Q: What does optB86b-vdW give for orthorhombic GdAlO3?
A: The V/N is 10 Å^3/atom.
When it is measured, the volume is 10.38 Å³/atom (295 K, diffraction).

Task: estimate the B3LYP result for Ni3Ti-type TiPd3.
Answer: cell parameter a 5.583 Å and c 9.104 Å
When it is measured, a = 5.49, c = 8.98 Å (DO24).

Task: estimate the diffusion Monte Carlo result for alpha-Na2B4O7 (at the r2SCAN geometry).
Answer: crystal cohesive energy 6.09 eV per atom

Task: estimate the r²SCANh result for B1 SrO.
Answer: isotropic shear modulus 60.9 GPa, isotropic modulus of elasticity E 151 GPa, ν (polycrystalline) 0.238, C11 187 GPa, C12 50.2 GPa and C13 50.2 GPa
When it is measured, the shear modulus is 58.7 GPa, the Young's modulus is 142.3 GPa (300 K, Hill average of single-crystal elastic constants), the Poisson's ratio is 0.21, the C11 is 175.47 GPa (rock salt, 298 K) and the C12 is 45 GPa (NaCl type, single crystal, 298 K).

Q: What does rev-vdW-DF2 give for α-MnMoO4 in C2/m?
A: The V/N is 14 Å^3/atom.
In the lab, it shows a volume of 14.23 Å³/atom (diffraction).

Task: estimate the DFT (PBE) result for FeB-type LaSi.
Answer: V/N 26 Å^3/atom
Experiment gives it a volume of 25.16 Å³/atom (diffraction).

Q: What does DFT (LDA) give for Ba3Tb2P4S16 in Pbcn?
A: The cell parameter a is 18.636 Å, the unit-cell parameter b is 10.055 Å and the c is 12.361 Å.
Measurements on it find a = 19.113, b = 10.261, c = 12.616 Å (293 K, diffraction, on the paper's own axes).

Task: estimate the BLYP result for ZrSe3 in P2_1/m (remark: it relaxed far from the starting structure).
Answer: ε_∞ 5.26

Q: What does HSEsol give for Mo5Ge3 in P63/mcm?
A: The V/N is 15 Å^3/atom.

Task: estimate the RPBE result for cubic Laves phase LaAl2 in Fd-3m.
Answer: isotropic shear modulus 44.7 GPa, isotropic modulus of elasticity E 109 GPa, ν (polycrystalline) 0.215, C11 132 GPa, C12 29.0 GPa and C13 29.0 GPa
Experiment gives it a C11 of 144 GPa.

Task: estimate the revPBE result for B1 CrN.
Answer: isotropic shear modulus 151 GPa, isotropic modulus of elasticity E 374 GPa and ν (polycrystalline) 0.237
Experiment gives it a Young's modulus of 400 GPa (B1-NaCl). Experiment gives CrN (Fm-3m) a Poisson's ratio of 0.22 (film).

Q: What does SCAN give for Cr2AlC MAX phase in P6_3/mmc (remark: in its own antiferromagnetic order)?
A: The net spin moment is 0.0 Bohr magnetons per atom.

Task: estimate the PET-OMATPES (a learned potential that was trained on r²SCAN), at its own relaxed structure and not DFT's result for β-Mg2Si.
Answer: V/N 21 Å^3/atom
In the lab, it shows a volume of 21.34 Å³/atom (diffraction).

Task: estimate the revTPSS result for rhombohedral TiF3.
Answer: V/N 15 Å^3/atom
In the lab, it shows a volume of 14.53 Å³/atom (diffraction).

Task: estimate the r²SCAN0 result for Sr2SnSe5 in P2_12_12.
Answer: V/N 28 Å^3/atom
As measured, it has a volume of 26.99 Å³/atom (293 K, diffraction).

Q: What does hybrid DFT (HSE06) give for perovskite KZnF3 in Pm-3m?
A: The E_f is -2.7 eV per atom.